## AlCo4CuSe8 (F-43m), arsenic-on-selenium substitution (AsSe) (next to 3 Co and 1 Cu), 6.25% As substitution
GGA-PBE results
cell parameter a: 10.14 Å
doped-site bond distance d_avg, averaged over the 4 nearest neighbours: 2.372 Å
lattice volume change on a per-atom basis: -0.170 %

## ordered In0.5Ga0.5N (R3m), cadmium-on-indium substitution (CdIn), 14.3% Cd substitution
GGA-PBEsol results
cell parameter a: 3.339 Å
lattice parameter c: 16.68 Å
doped-site bond distance d_avg, averaged over the 4 nearest neighbours: 2.187 Å
lattice volume change on a per-atom basis: 0.127 %

## CdGeP2 chalcopyrite
GGA-PBEsol results
cell parameter a: 5.713 Å
lattice parameter c: 10.87 Å
ρ_calc: 4.626 g/cm3
mean nearest-neighbour distance: 2.390 Å
minimum atomic pair distance r_min: 2.342 Å
measured: a = 5.741, c = 10.775 Å, density = 4.48 g/cm³ (chalcopyrite)

## InPt5P (P4/mmm), germanium-on-phosphorus substitution (GeP), 1 out of 4
GGA-PBE results
cell parameter a: 4.007 Å
lattice parameter c: 7.098 Å
doped-site bond distance d_avg, averaged over the 8 nearest neighbours: 2.522 Å
lattice volume change on a per-atom basis: 0.938 %

## Mo2SSe3 (P3m1), Cl substituting for S, 1 in 4
r2SCAN+D3(BJ) results
cell parameter a: 3.279 Å
lattice parameter c: 12.82 Å
doped-site bond distance d_avg, averaged over the 3 nearest neighbours: 2.527 Å
lattice volume change on a per-atom basis: 0.636 %

## ordered Ta3Ge0.5Si0.5 (Pm-3)
r²SCAN results
cell parameter a: 5.127 Å

## Mn2LaSi2 (I4/mmm)
GGA-PBE results
cell parameter a: 4.011 Å
lattice parameter c: 10.64 Å
measured: a = 4.114, c = 10.611 Å (diffraction)

## Mg3CdZn2O6 (P3m1), Fe substituting for Zn (site 1 of 2), 1 in 6
GGA-PBE results
cell parameter a: 3.342 Å
lattice parameter c: 16.11 Å
doped-site bond distance d_avg, averaged over the 4 nearest neighbours: 1.977 Å
lattice volume change on a per-atom basis: 0.093 %